DFT results

At the PET-OMAD-S (machine-learned potential) level, ordered Cd0.75Zn0.25O (No. 6) (applied [001]–[010] shear of +5.4%) (remark: without LO-TO splitting) shows a highest optical phonon frequency at Γ of 496 1/cm.
At the HSE06+D3(BJ) level, AgI (Cmme) (remark: without LO-TO splitting) shows a highest optical phonon frequency at Γ of 215 1/cm. Experimentally, AgI (P63mc) has a highest zone-centre phonon of 112 cm⁻¹ (nanostructure, Raman scattering).